First-principles data

Within DFT-PBEsol, AgCu7O4 (#10) (+1.5% biaxial strain parallel to (010)) is found to have a computed band gap of 0.5 eV.

Measurements on unstrained InSb (zincblende, F-43m) find a band gap of 0.18 eV (298 K). Within optB88-vdW, InSb (#129) (at the lattice parameters of InBi) is found to have a computed band gap of 0.0 eV.

MgZn2In2O6 (#160) (+1.6% biaxial strain parallel to (0001)) was studied in DFT-PBE, where its computed band gap equals 0.8 eV.

TeSMoO9 (#38) was studied in DFT-PBE, where its computed band gap equals 0.2 eV.

Within DFT-r2SCAN, Ru4CSi3 (#146) (remark: doubtful: the gap is so narrow that the bands may be crossed or inverted) is found to have a computed band gap of 0.1 eV.

Within DFT-HSE06, Ge5Si9 (#160) is found to have a computed band gap of 1.1 eV.

In2GaAl3N6 (#157) (uniaxial strain ∥ [0001]: +2.4%) was studied in DFT-PBEsol, where its computed band gap equals 1.2 eV.

GaAlCO (P63mc) was studied in DFT-PBE, where its computed band gap equals 0.7 eV.

VFeCoNi (Pmmm) was studied in DFT-PBE (remark: doubtful), where its computed band gap equals 0.0 eV.

Within DFT (LDA), SiGeN2F2 (#65) is found to have a computed band gap of 1.3 eV.

RhCo (#166) (at 4 GPa) was studied in PBE+rVV10L, where its computed band gap equals 0.0 eV.

SnGeSi2O8 (#5) (-1% biaxial strain parallel to (010)) was studied in PBE0@PBE, where its computed band gap equals 6.1 eV.

K2CdF2Cl2 (I4/mmm) was studied in vdW-DF2, where its computed band gap equals 3.3 eV.

LiBeP (#129) (+1% biaxial strain parallel to (001)) was studied in DFT-HSE06, where its computed band gap equals 1.8 eV.

Within DFT-PBEsol, FePtNi (#156) (-0.8% biaxial strain parallel to (11-20)) is found to have a computed band gap of 0.0 eV.

Within LAK, Pb2NiWO6 (#225) (uniaxial strain ∥ [001]: +2%) is found to have a computed band gap of 2.5 eV.

Experimentally, unstrained LiNbO3 (R3c) has a band gap of 4.0 eV (approximate value). ferroelectric LiNbO3 (#161) (uniaxial strain ∥ [11-20]: -2%) was studied in HSE06@PBE, where its computed band gap equals 5.4 eV.

When unstrained SiO2 (phase not stated) is measured, the band gap is 9.0 eV (indirect). SiO2 (#74) (-0.8% biaxial strain parallel to (100)) was studied in HSE06@PBE, where its computed band gap equals 7.2 eV.

A freestanding sheet of ScSb3Se2Te4 (uniaxially strained in-plane by +1.2%, normal to a shortest lattice vector) was studied in DFT-HSE06, where its computed band gap equals 1.2 eV.

Experimentally, MgTe (F-43m) has a band gap of 3.6 eV. Within GW (G₀W₀@LDA), zinc-blende MgTe is found to have a computed band gap of 3.6 eV.

Pb3Si3C4Ge2 (#156) was studied in rev-vdW-DF2, where its computed band gap equals 0.0 eV.

Experimentally, GaAlO3 (alloy, R-3c) has a band gap of 6.45 eV (film, XPS energy-loss onset). GaAlO3 (Cm) (+2% biaxial strain in the (100) plane) was studied in PBE0@PBE, where its computed band gap equals 5.6 eV.

ZrCoGe2Si2 (R3m) was studied in DFT-r2SCAN, where its computed band gap equals 0.0 eV.

Within optB88-vdW, Pt3RuGeSi3 (#6) (at 16 GPa) is found to have a computed band gap of 0.0 eV.

Within GW (G₀W₀@PBE), ZrPCl (P3m1) is found to have a computed band gap of 2.3 eV.

MgZnHf2O6 (R3) (-0.8% biaxial strain in the (0001) plane) was studied in GLLB-SC, where its computed band gap equals 7.6 eV.

Within PBE+D3, ordered InP0.5As0.5 (#115) (+2.25% biaxial strain parallel to (001)) is found to have a computed band gap of 0.0 eV.

Within HSE06@PBE, YGaAlN3 (Cm) (+0.75% uniaxial strain along [001]) is found to have a computed band gap of 3.8 eV.

B2NAs (P3m1) (at 2 GPa) was studied in DFT (LDA), where its computed band gap equals 0.0 eV.

Within PBEsol+D3, CuSbBr4 (#10) is found to have a computed band gap of 0.8 eV.

ZrSi3O8 (Cmmm) was studied in DFT-PBE, where its computed band gap equals 3.0 eV.

Experiment gives MoO3 (α) a band gap of 3.0 eV (approximate, reported values vary from 2.7 to 3.2 eV). MoO3 (Ama2) was studied in r²SCAN+rVV10, where its computed band gap equals 2.5 eV.